With PET-OMAD-S+D3(BJ) (machine-learned potential), we obtain for WSeS (space group P-3m1) (4 + 4 superlattice) a Tr(κL)/3 at 300 K of 69.07 W m-1 K-1, a κL (⊥ c, 300 K) of 102.3 W m-1 K-1, a κL,c(300 K) of 2.527 W m-1 K-1 and an isotropic average of the lattice thermal conductivity tensor at 300 K in the absence of isotopic disorder of 82.13 W m-1 K-1. Calculations on CaCN2 (space group P63/mmc) with PET-MAD-S 1.6 (machine-learned potential) yield a Tr(κL)/3 at 300 K of 14.60 W m-1 K-1, a κL (⊥ c, 300 K) of 15.35 W m-1 K-1, a κL,c(300 K) of 13.11 W m-1 K-1 and an isotropic average of the lattice thermal conductivity tensor at 300 K in the absence of isotopic disorder of 14.82 W m-1 K-1. Calculations on Mg3N2 (space group #167) (at 4 GPa) with PET-OMat-S (machine-learned potential) yield a Tr(κL)/3 at 300 K of 13.17 W m-1 K-1, a κL (⊥ c, 300 K) of 12.63 W m-1 K-1, a κL,c(300 K) of 14.25 W m-1 K-1 and an isotropic average of the lattice thermal conductivity tensor at 300 K in the absence of isotopic disorder of 13.63 W m-1 K-1. Calculations on perovskite KMgF3 (space group Pm-3m) with PET-MAD-S 1.6 (machine-learned potential) yield a Tr(κL)/3 at 300 K of 7.587 W m-1 K-1 and an isotropic average of the lattice thermal conductivity tensor at 300 K in the absence of isotopic disorder of 7.659 W m-1 K-1. In experiments on it, the thermal conductivity is 10 W/(m K) (295 K). Calculations on Al2GaBN4 (space group #121) (biaxially strained by -1% in the (001) plane) with PET-OMAD-S (machine-learned potential) yield a Tr(κL)/3 at 300 K of 72.76 W m-1 K-1, a κL (⊥ c, 300 K) of 77.60 W m-1 K-1, a κL,c(300 K) of 63.09 W m-1 K-1 and an isotropic average of the lattice thermal conductivity tensor at 300 K in the absence of isotopic disorder of 76.13 W m-1 K-1. Calculations on ZnTe (space group #164) with r2SCAN+D3(BJ) yield a Tr(κL)/3 at 300 K of 5.588 W m-1 K-1, a κL (⊥ c, 300 K) of 7.768 W m-1 K-1, a κL,c(300 K) of 1.227 W m-1 K-1 and an isotropic average of the lattice thermal conductivity tensor at 300 K in the absence of isotopic disorder of 5.688 W m-1 K-1. Experimentally, ZnTe (F-43m) has a thermal conductivity of 18 W/(m K) (300 K) and a thermal conductivity of 13.21 W/(m K) (295 K, photopyroelectric diffusivity and effusivity). Experimentally, ZnTe (cubic, F-43m) has a thermal conductivity of 0.18 W/(cm K), or 18 W/(m K) (300 K). With PET-OMat-S (machine-learned potential), we obtain for sinoite (Si2N2O) a Tr(κL)/3 at 300 K of 68.56 W m-1 K-1 and an isotropic average of the lattice thermal conductivity tensor at 300 K in the absence of isotopic disorder of 69.60 W m-1 K-1. With DFT-r2SCAN, we obtain for TaAlPbSrO6 (space group #216) a Tr(κL)/3 at 300 K of 4.403 W m-1 K-1 and an isotropic average of the lattice thermal conductivity tensor at 300 K in the absence of isotopic disorder of 4.409 W m-1 K-1. With PET-OMAD-S (machine-learned potential), we obtain for Al2Ga2As3P (space group #160) a Tr(κL)/3 at 300 K of 27.91 W m-1 K-1, a κL (⊥ c, 300 K) of 31.94 W m-1 K-1 and an isotropic average of the lattice thermal conductivity tensor at 300 K in the absence of isotopic disorder of 28.24 W m-1 K-1. Calculations on NaO (space group #189) with PET-OMAD-S (machine-learned potential) yield a Tr(κL)/3 at 300 K of 3.166 W m-1 K-1, a κL (⊥ c, 300 K) of 3.142 W m-1 K-1, a κL,c(300 K) of 3.214 W m-1 K-1 and an isotropic average of the lattice thermal conductivity tensor at 300 K in the absence of isotopic disorder of 3.167 W m-1 K-1. With PET-OMat-S (machine-learned potential), we obtain for hexagonal CrSi2 (biaxially strained by -1.5% in the (0001) plane) a Tr(κL)/3 at 300 K of 23.05 W m-1 K-1, a κL (⊥ c, 300 K) of 23.11 W m-1 K-1, a κL,c(300 K) of 22.93 W m-1 K-1 and an isotropic average of the lattice thermal conductivity tensor at 300 K in the absence of isotopic disorder of 24.10 W m-1 K-1. Experimentally, unstrained CrSi2 (P6222) has a thermal conductivity of 11.7 W/(m K) (polycrystal, 94% dense, 300 K, less the electrons' part, laser flash), a thermal conductivity of 10.5 W/(m K) (single crystal, in the basal plane, 300 K, less the electrons' part) and a thermal conductivity of 14.5 W/(m K) (single crystal, along c, 300 K, less the electrons' part). Calculations on ordered Mg0.75Cd0.25O (space group #65) (at 10 GPa) with PET-OMat-S (machine-learned potential) yield a Tr(κL)/3 at 300 K of 11.11 W m-1 K-1 and an isotropic average of the lattice thermal conductivity tensor at 300 K in the absence of isotopic disorder of 11.52 W m-1 K-1. With PET-OMat-S+D3(BJ) (machine-learned potential), we obtain for ordered In0.5Al0.5P (space group #115) (biaxially strained by +3% in the (001) plane) a Tr(κL)/3 at 300 K of 32.91 W m-1 K-1, a κL (⊥ c, 300 K) of 38.19 W m-1 K-1, a κL,c(300 K) of 22.37 W m-1 K-1 and an isotropic average of the lattice thermal conductivity tensor at 300 K in the absence of isotopic disorder of 33.00 W m-1 K-1. With DFT-r2SCAN, we obtain for B3 AlSb a Tr(κL)/3 at 300 K of 61.70 W m-1 K-1 and an isotropic average of the lattice thermal conductivity tensor at 300 K in the absence of isotopic disorder of 65.13 W m-1 K-1. As measured, it has a thermal conductivity of 0.56 W/(cm K). Calculations on CdZn2O3 (space group P3m1) with PET-OMat-S+D3(BJ) (machine-learned potential) yield a Tr(κL)/3 at 300 K of 9.921 W m-1 K-1, a κL (⊥ c, 300 K) of 12.36 W m-1 K-1, a κL,c(300 K) of 5.043 W m-1 K-1 and an isotropic average of the lattice thermal conductivity tensor at 300 K in the absence of isotopic disorder of 10.45 W m-1 K-1. Calculations on orthorhombic ZnAs with PET-MAD-S 1.6 (machine-learned potential) yield a Tr(κL)/3 at 300 K of 3.371 W m-1 K-1 and an isotropic average of the lattice thermal conductivity tensor at 300 K in the absence of isotopic disorder of 3.388 W m-1 K-1. Measurements on it find a thermal conductivity of 2 W/(m K) (295 K, total conductivity measured at 2-400 K). Calculations on Cd2MgO3 (space group #164) (biaxially strained by +1.5% in the (0001) plane) with PET-OMat-S (machine-learned potential) yield a Tr(κL)/3 at 300 K of 3.723 W m-1 K-1, a κL (⊥ c, 300 K) of 3.747 W m-1 K-1, a κL,c(300 K) of 3.673 W m-1 K-1 and an isotropic average of the lattice thermal conductivity tensor at 300 K in the absence of isotopic disorder of 3.753 W m-1 K-1. With DFT-r2SCAN, we obtain for ordered Mg0.5Zn0.5O (space group #164) (ε_[0001] = -0.5%, uniaxial) a Tr(κL)/3 at 300 K of 7.354 W m-1 K-1, a κL (⊥ c, 300 K) of 8.804 W m-1 K-1, a κL,c(300 K) of 4.454 W m-1 K-1 and an isotropic average of the lattice thermal conductivity tensor at 300 K in the absence of isotopic disorder of 7.521 W m-1 K-1. With PET-MAD-S 1.6 (machine-learned potential), we obtain for PbSi3 (space group #156) (remark: metallic, and in good metals electrons carry most of the heat; the lattice part leaves out scattering by electrons, so may be too high) a Tr(κL)/3 at 300 K of 26.22 W m-1 K-1, a κL (⊥ c, 300 K) of 31.45 W m-1 K-1, a κL,c(300 K) of 15.77 W m-1 K-1 and an isotropic average of the lattice thermal conductivity tensor at 300 K in the absence of isotopic disorder of 27.05 W m-1 K-1. With PET-OMAD-S (machine-learned potential), we obtain for SnZrO4 (space group #65) a Tr(κL)/3 at 300 K of 25.32 W m-1 K-1 and an isotropic average of the lattice thermal conductivity tensor at 300 K in the absence of isotopic disorder of 26.01 W m-1 K-1. Calculations on InAl3P2As2 (space group Amm2) (+1.2% uniaxial strain along [100]) with PET-OMat-S (machine-learned potential) yield a Tr(κL)/3 at 300 K of 21.96 W m-1 K-1 and an isotropic average of the lattice thermal conductivity tensor at 300 K in the absence of isotopic disorder of 22.00 W m-1 K-1. With DFT-PBEsol, we obtain for PtS2 (space group #227) (remark: doubtful) a Tr(κL)/3 at 300 K of 43.59 W m-1 K-1 and an isotropic average of the lattice thermal conductivity tensor at 300 K in the absence of isotopic disorder of 44.49 W m-1 K-1. When PtS2 (P-3m1) is measured, the thermal conductivity is 85.6 W/(m K) (film, 4 nm, in the basal plane, 295 K, optothermal Raman). With PET-MAD-S 1.6 (machine-learned potential), we obtain for Sn2GeSTe2 (space group #156) (at 4 GPa) a Tr(κL)/3 at 300 K of 1.410 W m-1 K-1, a κL (⊥ c, 300 K) of 1.380 W m-1 K-1, a κL,c(300 K) of 1.470 W m-1 K-1 and an isotropic average of the lattice thermal conductivity tensor at 300 K in the absence of isotopic disorder of 1.413 W m-1 K-1. Calculations on zinc-blende GaSb (space group #216) (at 1.5 GPa) with DFT-PBEsol yield a Tr(κL)/3 at 300 K of 32.10 W m-1 K-1 and an isotropic average of the lattice thermal conductivity tensor at 300 K in the absence of isotopic disorder of 33.07 W m-1 K-1. As measured, GaSb (zincblende, F-43m) at ambient pressure has a thermal conductivity of 0.33 W/(cm K).